Q: What does HSE06 give for ordered Sn<sub>0.125</sub>Ge<sub>0.4375</sub>Si<sub>0.4375</sub> [C2]?
A: The calculated widest band gap in the vicinity of the Fermi level is 1.027 eV and the calculated HOMO-LUMO gap is 1.027 eV.

Q: What does HSE06 give for In incorporated on the Sn sublattice (In<sub>Sn</sub>) in a sheet of S<sub>2</sub>SnZn (doped with 11.1% indium)?
A: The calculated widest band gap in the vicinity of the Fermi level is 1.117 eV, the calculated HOMO-LUMO gap is 1.013 eV, the net spin magnetisation per cell is 1 μB and the maximum site-projected spin moment is 0.261 μB.

Q: What does TPSS give for Ge substituting for N in a sheet of BN (1 in 16)?
A: The calculated widest band gap in the vicinity of the Fermi level is 2.607 eV and the calculated HOMO-LUMO gap is 0.722 eV.

Q: What does PBE give for a neutral Mg-on-Si antisite defect (Mg<sub>Si</sub>) in Mg<sub>2</sub>N<sub>4</sub>SiSn [I-4] (cell size N<sub>atoms</sub> = 40)?
A: The calculated widest band gap in the vicinity of the Fermi level is 1.907 eV and the calculated HOMO-LUMO gap is 0.000 eV.

Task: estimate the PBEsol result for Ga incorporated on the Ti sublattice (Ga<sub>Ti</sub>) in α-PbO2-type O<sub>2</sub>Ti (doped with 25% gallium).
Answer: calculated widest band gap in the vicinity of the Fermi level 2.172 eV and calculated HOMO-LUMO gap 0.000 eV
As measured, O2Ti (Pbcn) has a band gap of 3.18 eV (powder, nanostructure, valence-loss EELS and UV-VIS diffuse reflectance).

Task: estimate the PBEsol result for H incorporated on the O sublattice (H<sub>O</sub>) (site 3 of 4) in Al<sub>2</sub>Ge<sub>2</sub>KO<sub>8</sub>Rb [P3] (doped with 12.5% hydrogen).
Answer: calculated widest band gap in the vicinity of the Fermi level 2.060 eV and calculated HOMO-LUMO gap 0.000 eV

Q: What does HSE06 give for a neutral S-on-Mo antisite in a sheet of MoS2 (36-atom cell)?
A: The calculated widest band gap in the vicinity of the Fermi level is 0.924 eV and the calculated HOMO-LUMO gap is 0.924 eV.

Task: estimate the optB88-vdW result for a neutral native Al interstitial (Al<sub>i</sub>) in ordered Ga<sub>0.5</sub>Al<sub>0.5</sub>N [Cm] (cell size N<sub>atoms</sub> = 36).
Answer: calculated widest band gap in the vicinity of the Fermi level 1.311 eV and calculated HOMO-LUMO gap 0.239 eV

Q: What does HSE06 give for La incorporated on the Zr sublattice (La<sub>Zr</sub>) in BaO<sub>3</sub>Zr [I4/mcm] (on 1 of 6 sublattice sites)?
A: The calculated widest band gap in the vicinity of the Fermi level is 4.322 eV, the calculated HOMO-LUMO gap is 0.000 eV, the net spin magnetisation per cell is 1 μB and the maximum site-projected spin moment is 0.243 μB.
As measured, undoped BaO3Zr (cubic perovskite, Pm-3m) has a band gap of 5.33 eV.

Q: What does LDA give for SrHfCO [R3m]?
A: The calculated widest band gap in the vicinity of the Fermi level is 0.913 eV and the calculated HOMO-LUMO gap is 0.913 eV.

Task: estimate the revPBE+D3(BJ) result for In2Ga6Te3Se5 [P3m1].
Answer: calculated widest band gap in the vicinity of the Fermi level 0.394 eV and calculated HOMO-LUMO gap 0.394 eV

Q: What does HSE06 give for Fe incorporated on the Zn sublattice (Fe<sub>Zn</sub>) (site 1 of 3) in O<sub>6</sub>TeZn<sub>3</sub> [R3] (doped with 16.7% iron) (remark: doubtful: the moment doesn't fit the electron count, so bands are partly filled on this k-mesh)?
A: The calculated widest band gap in the vicinity of the Fermi level is 2.172 eV, the calculated HOMO-LUMO gap is 0.000 eV, the net spin magnetisation per cell is 4.209 μB and the maximum site-projected spin moment is 3.823 μB.